{"compound": "F3PS4Sn3", "space_group": "R3, No. 146", "system": "neutral V(S) center (site 2 of 2), 33-atom cell", "method": "hybrid DFT (HSE06)", "calculated maximum gap around the Fermi energy [eV]": 2.904, "calculated E_gap (HOMO-LUMO) [eV]": 2.904}
{"compound": "Hg2ZnTe3", "space_group": "P3m1", "system": "In substituting for Hg (site 1 of 2), 1 in 8", "method": "PET-OMat-S (machine-learned potential)", "energy of substitution [eV]": -0.32}
{"compound": "CsBe2I5", "space_group": "C2", "system": "Te substituting for I (site 1 of 3), 1 in 20", "method": "hybrid DFT (HSE06)", "energy of substitution [eV]": 1.80}
{"compound": "GeSi7", "space_group": "R-3m, No. 166", "system": "Mg(Si) center (next to 6 Si), 1 in 28", "method": "DFT (r2SCAN)", "lattice parameter a [Å]": 4.903, "unit-cell edge length c [Å]": 25.36, "⟨dNN⟩ (dopant site, 6-fold coordination) [Å]": 2.690, "relative change in volume per atom [%]": 2.060}
{"compound": "F6GaRu", "space_group": "R-3, No. 148", "system": "neutral Cu(i) center, 32-atom cell", "method": "M06", "calculated E_gap (HOMO-LUMO) [eV]": 0.776, "total magnetic moment per cell [Bohr magnetons]": 3, "highest spin magnetic moment among all atomic sites [Bohr magnetons]": 0.900}
{"compound": "Zr8Au", "space_group": "I4/mmm", "system": "(100) surface, 19.1 Å film", "method": "hybrid DFT (HSE06)", "remark": "doubtful: it includes the strain energy of another functional's geometry", "surface energy σ [J/m²]": 1.80}
{"compound": "RbSO2H", "space_group": "C2/m", "system": "F substituting for O (site 2 of 3), 1 in 16", "method": "SevenNet-0+D3(BJ) (machine-learned potential)", "energy of substitution [eV]": 0.02}
{"compound": "La3FeAl3Si2", "space_group": "P31m", "system": "Ge substituting for Si, 1 in 6", "method": "hybrid DFT (HSE06)", "remark": "doubtful: it includes the strain energy of another functional's geometry", "energy of substitution [eV]": -0.33}
{"compound": "AlMg4Sc5 (110) surface", "space_group": "P4/mmm, No. 123", "system": "7.4 Å film", "method": "hybrid DFT (HSE06)", "vacuum work function [eV]": 3.88}
{"compound": "Al6NbTi", "space_group": "C2/m, No. 12", "method": "PET-OMat-S (machine-learned potential)", "heat of formation [eV per atom]": -0.41}
{"compound": "AgPd6Zn2", "space_group": "Fmmm, No. 69", "method": "DFT (r2SCAN)", "heat of formation [eV per atom]": -0.29}
{"compound": "B12Lu", "space_group": "Fm-3m, No. 225", "method": "DFT (r2SCAN)", "cell volume per atom [A^3/atom]": 7.9}
{"compound": "GaIn5P4Sb2", "space_group": "Cm, No. 8", "system": "neutral V(In) center (site 1 of 5), 36-atom cell, from the pure elements", "method": "PET-OMAD-S (machine-learned potential)", "E_form [eV]": 1.55}
{"compound": "MoSi2-type PdTi2", "method": "HLE17", "DOS within ~0.4 eV of EF [states/eV per atom]": 0.995}
{"compound": "SnGeBi4Te8", "space_group": "Cm", "method": "MACE-MPA-0+D3(BJ) (machine-learned potential)", "lowest zone-center optical phonon frequency (negative if imaginary) [1/cm]": 35.60}
{"compound": "rutile O2Sn", "space_group": "P42/mnm, No. 136", "system": "Zr(Sn) center, 25% Zr", "method": "PBE0+SOC", "calculated maximum gap around the Fermi energy [eV]": 4.409, "calculated E_gap (HOMO-LUMO) [eV]": 4.409, "experimental value": "O2Sn (P42/mnm): band gap = 3.7 eV (n-type)"}
{"compound": "Li2O13Ti6", "space_group": "C2/m, No. 12", "system": "N(O) center (site 2 of 7), 3.85% N", "method": "PBE0", "remark": "doubtful", "calculated maximum gap around the Fermi energy [eV]": 2.868, "experimental value": "undoped Li2O13Ti6 (C2/m): band gap = 3.52 eV (powder)"}
{"compound": "Pd6NiIn5", "space_group": "Immm", "system": "(001) surface, 12.9 Å film", "method": "hybrid DFT (HSE06)", "vacuum work function [eV]": 4.35}
{"compound": "Ag3Mg4Rh2 (10-10) surface", "space_group": "P-3m1, No. 164", "system": "15.4 Å film", "method": "DFT (PBEsol)", "surface energy σ [J/m²]": 1.54}
{"compound": "AlHg2Sr2Zn", "space_group": "P-6m2, No. 187", "method": "DFT (r2SCAN)", "DOS within ~0.4 eV of EF [states/eV per atom]": 0.555}
{"compound": "LaYS2", "space_group": "R-3m", "system": "neutral La vacancy, 28-atom cell, from the pure elements", "method": "PET-MAD-S 1.6 (machine-learned potential)", "E_form [eV]": 1.94}
{"compound": "Al2BFe6", "space_group": "P-62m, No. 189", "method": "MACE-MPA-0 (machine-learned potential)", "polycrystalline shear modulus in the Voigt-Reuss-Hill approximation [GPa]": 65.41, "Young's modulus (Voigt–Reuss–Hill average) [GPa]": 172.3, "single-crystal elastic constant C11 [GPa]": 219.8, "single-crystal elastic constant C12 [GPa]": 121.0, "single-crystal elastic constant C13 [GPa]": 124.2, "single-crystal elastic constant C33 [GPa]": 233.7}
{"compound": "CoNi2Al2", "system": "(001) film, about 7 Å thick (on the ordered crystal's own axes), with Ag for the outermost Ni", "method": "hybrid DFT (HSE06)", "remark": "doubtful", "vacuum work function [eV]": 4.36}
{"compound": "Mo4Si3W", "space_group": "I4/mcm, No. 140", "method": "DFT (PBEsol)", "cell volume per atom [A^3/atom]": 14.1}
{"compound": "AlGa2InP4", "space_group": "Pmm2, No. 25", "system": "Pb(In) center, 1 in 4", "method": "PBEsol+D3", "calculated maximum gap around the Fermi energy [eV]": 0.541, "calculated E_gap (HOMO-LUMO) [eV]": 0.000}
{"compound": "CNSc4", "space_group": "P2/m, No. 10", "method": "HISS", "DOS within ~0.4 eV of EF [states/eV per atom]": 0.495}
{"compound": "Pt3Si8Ti4Zr", "space_group": "Pm, No. 6", "system": "Pd(Pt) center (site 2 of 3), 1 in 6", "method": "hybrid DFT (HSE06)", "DOS within ~0.4 eV of EF [states/eV per atom]": 0.355}
{"compound": "GaGe3Ir4Y2", "space_group": "P-4m2, No. 115", "system": "neutral V(Ge) center (4-fold site), 30-atom cell, from the pure elements", "method": "DFT (PBEsol)", "E_form [eV]": 1.47}
{"compound": "LuTlPo2", "space_group": "R-3m", "method": "WC", "me* [mₑ]": 0.37}
{"compound": "Ga2GeSr2 (001) surface", "space_group": "C2/m, No. 12", "system": "10.5 Å film", "method": "vdW-DF-cx", "DOS within ~0.2 eV of EF [states/eV per atom]": 0.441}
{"compound": "AsIn2Pd3 (010) surface", "space_group": "Cmc21, No. 36", "system": "10.2 Å film", "method": "hybrid DFT (HSE06)", "vacuum work function [eV]": 4.44}
{"compound": "CrRh5 (010) surface", "space_group": "Cmmm, No. 65", "system": "22.4 Å film", "method": "DFT (r2SCAN)", "nearest-neighbor distance averaged over all atoms [Å]": 2.640, "slab thickness between the outermost nuclei [Å]": 20.69, "minimum distance between any two atoms [Å]": 2.589}